First-principles data

We ran PET-OMat-S+D3(BJ) (machine-learned potential) on beta-acetonitrile (C$_{2}$H$_{3}$N) and found that its mean atomic volume is 9.7 A^3/atom. Experimentally, it has a volume of 10.74 Å³/atom (206 K, diffraction). We ran rSCAN on Al$_{6}$AsN$_{5}$ (R3, #146) (+0.5% (0001) biaxial strain) and found that its hole effective mass m$_{h}$* harmonically averaged over directions is 0.841 m₀. When MoTe$_{4}$W (Amm2, #38) is calculated with DFT (LDA), the heat of formation is -0.11 eV per atom. When TiSHCl (R3m) is calculated with rVV10, the CBM effective mass is 1.70 m₀. We ran LAK on Ir$_{2}$Ta$_{3}$ (P4/mmm, #123) and found that its D(E) averaged from about 0.2 eV below to about 0.2 eV above E$_{F}$ is 0.778 states/eV per atom. We ran DFT (r2SCAN) on AgBr$_{2}$Cl$_{2}$K$_{2}$Li (Pmm2, #25) and found that its computed direct band gap is 3.618 eV. When C2H6Br2SSe (P21/c) (at 1 GPa) is calculated with DD-r2SCANH, the computed direct band gap is 4.121 eV. When GaInLi$_{2}$S$_{4}$ (I-42m, #121) is calculated with hybrid DFT (HSE06), the computed direct band gap is 3.186 eV and the median photon energy of the optical transitions is 7.661 eV. We ran hybrid DFT (HSE06) on CdMgSe$_{2}$ (Cm, #8) and found that its computed direct band gap is 2.454 eV. We ran PBEsol+DMFT on AuFePd$_{6}$ (P4/mmm, #123) and found that its largest lasting magnetic moment of any d shell in the paramagnetic regime is 3.067 Bohr magnetons and its max. instantaneous d moment is 3.170 Bohr magnetons. We ran HSE06+D3(BJ) on CdClI (C2/m, #12) and found that its computed direct band gap is 3.678 eV and its hole effective mass m$_{h}$* harmonically averaged over directions is 0.837 m₀. When Ce$_{3}$GeN (Pm-3m, #221) is calculated with hybrid DFT (HSE06), the total magnetic moment per atom is 0.60 μ_B/atom. When GeSn$_{4}$Te$_{5}$ (I4/mmm, #139) (uniaxial strain ∥ [001]: +1.5%) is calculated with DFT (r2SCAN), the a is 4.457 Å, the c is 31.95 Å, the mass density is 6.204 g cm⁻³, the mean NN distance is 3.115 Å, the d$_{min}$(Te–first shell) is 3.059 Å and the longest Te–X distance (X = first-shell neighbor) is 3.332 Å. When NiWO4 (P2/c) (+4.5% uniaxial strain along [010]) is calculated with DFT (r2SCAN), the CBM effective mass is 1.13 m₀. We ran MS-PBEl on TiSn2TaSe3S5 (Pm) and found that its D(E) averaged from about 0.4 eV below to about 0.4 eV above E$_{F}$ is 0.228 states/eV per atom. We ran DFT (PBEsol) on BaBi$_{2}$HfO$_{6}$ (R3, #146) (sheared by +1.5% between the [0001] and [1-100] axes) (remark: doubtful) and found that its hole effective mass m$_{h}$* harmonically averaged over directions is 1.777 m₀.